compound	space group	case	functional	remark	electron affinity (EA) [eV]	measured
BaPCl	Cc	(010) surface, 4.7 Å film	DFT-PBE	-	2.41	-
B20 FeSi	-	(001) face, 4.5 Å film	SCAN	doubtful	4.53	-
ZnSiPAs	Cc	(010) surface, 7.7 Å film	DFT-PBEsol	-	4.63	-
MgPbS2	Pmmn	(010) surface, 8.5 Å film	DFT-r2SCAN	-	3.05	-
rhombohedral PbSnSSe	#160	(11-20) face, 8.4 Å film	HSEsol	-	3.42	-
GaP	-	(110) face, 15.6 Å film	revPBE	-	4.02	electron affinity 3.74 eV ((110) face, photoemission ionisation energy less the band gap)
alpha-MgH2	P42/mnm	(001) surface, 6.0 Å film	HSE06@PBE	-	1.76	-
trigonal MoSTe	#164	two-dimensional crystal, 2 layers	PBE+D3(BJ)	-	4.97	-